Calculations on WNi12Sn2Te2 (Amm2) with PBEsol yield a mean atomic volume of 13.9 Å^3/atom. Calculations on InNbNi$_{4}$ (P4/nmm) with r2SCAN yield a mean atomic volume of 14.3 Å^3/atom. With r2SCAN+rVV10, we obtain for (XeF2)(TeF6) (R-3) a mean atomic volume of 18.6 Å^3/atom. With r2SCAN, we obtain for ordered W$_{0.5}$Mo$_{0.5}$O$_{3}$ (P2$_{1}$) a mean atomic volume of 13.3 Å^3/atom. With r2SCAN, we obtain for C$_{3}$Mg$_{2}$N$_{7}$Sc$_{2}$Zr$_{6}$ (P-3m1) a mean atomic volume of 12.5 Å^3/atom. Calculations on SrCa2N2 (C2/m) with r2SCAN yield a mean atomic volume of 18.8 Å^3/atom. With HSE06, we obtain for LiORb (Pnma) a mean atomic volume of 17.1 Å^3/atom. Experimentally, it has a volume of 17.11 Å³/atom (diffraction). Calculations on Ge$_{7}$Hf$_{6}$Se$_{7}$ (P4/nmm) with r2SCAN+rVV10 yield a mean atomic volume of 19.0 Å^3/atom. With HSE06, we obtain for CaF$_{4}$O$_{4}$SZr (I-4) a mean atomic volume of 12.8 Å^3/atom. Calculations on BaSm$_{63}$ (Fm-3m) with r2SCAN yield a mean atomic volume of 34.2 Å^3/atom. With r2SCAN, we obtain for Hf$_{2}$O$_{9}$V$_{2}$ (Cmce) a mean atomic volume of 14.4 Å^3/atom. Calculations on ClHoMoO$_{4}$ (C2/m) with r2SCAN yield a mean atomic volume of 17.0 Å^3/atom.